1. w-BN [P63mc], +2% biaxial strain parallel to (11-20), zero out-of-plane strain: GW (G0W0@LDA) calculated bandgap 6.99 eV; vs expt.: unstrained BN (phase not stated): band gap 5.9 eV (298 K)
2. BaTiO2S [Pm], -1.6% strain applied along the [010] axis: hybrid DFT (HSE06) calculated bandgap 2.77 eV
3. CuN2 [Cmcm], at 20 GPa: LDA (VWN) calculated bandgap 0.00 eV
4. TiReSe4 [P-6m2], at a pressure of 2 GPa: rev-vdW-DF2 calculated bandgap 0.00 eV
5. AlNi [R-3m], (0001)-plane biaxial strain: +4.5%: DFT (PBE) calculated bandgap 0.00 eV; vs expt.: unstrained AlNi (CsCl structure, Pm-3m): band gap 0 eV (metallic, no gap)
6. 2H-CuInO2: GW (G0W0@PBEsol) calculated bandgap 1.44 eV
7. SnO, sheet: WC calculated bandgap 3.04 eV
8. InGaAl2P4 [Pmm2]: GW (G0W0@PBE) calculated bandgap 2.14 eV
9. Zr4Al3 [P6/mmm], (0001)-plane biaxial strain: -1.2%: DFT (PBEsol) calculated bandgap 0.00 eV; vs expt.: unstrained Zr4Al3 (P6/mmm): band gap 0 eV (metallic, no gap)
10. Ba2SnTiO6 [Amm2]: PBE+U calculated bandgap 1.80 eV
11. CdZnSSe [P3m1], +1% biaxial strain in the (0001) plane, other dimensions held: GLLB-SC calculated bandgap 2.08 eV; vs expt.: Cd0.5Zn0.5S0.5Se0.5 (wurtzite, P63mc): band gap 2.45 eV (film, 300 K, optical transmission)
12. Mn2Te3 [R-3c], +1.6% biaxial strain in the (0001) plane: DFT (r2SCAN) calculated bandgap 0.00 eV
13. L21 NbFe2Al, (001)-plane biaxial strain: -0.75%: GLLB-SC calculated bandgap 0.53 eV
14. La4N3F3 [P2/m]: DFT (LDA) calculated bandgap 0.84 eV
15. Mn2VSbS5, sheet: DFT (PBEsol) calculated bandgap 0.00 eV
16. ZrMo2O8 [P-3m1], (0001)-plane biaxial strain: +1.5%: HSE06@PBE calculated bandgap 4.89 eV
17. cubic WO3, -1.5% strain applied along the [110] axis: PBE+SOC calculated bandgap 0.43 eV; vs expt.: unstrained WO3 (monoclinic): band gap 2.6 eV (approximate value)
18. rock-salt NaCl: HSE06@PBE calculated bandgap 6.30 eV; vs expt.: band gap 8.6 eV (298 K)
19. HfGeSi2O8 [Imm2], at a pressure of 20 GPa: HSE06@PBE calculated bandgap 5.22 eV
20. HfSiN2O [Cm]: HSE06@PBE calculated bandgap 4.50 eV
21. In5AlP6 [P-4m2]: DFT (PBE) calculated bandgap 0.98 eV
22. K2BiSbF12 [Cmmm]: HSEsol calculated bandgap 5.22 eV
23. NbTiO4 [P4/mmm], +1.6% strain applied along the [001] axis: DFT (PBEsol) calculated bandgap 0.00 eV
24. CuAu-ordered Ga0.5Al0.5N [P-4m2]: GW (G0W0@PBE) calculated bandgap 4.31 eV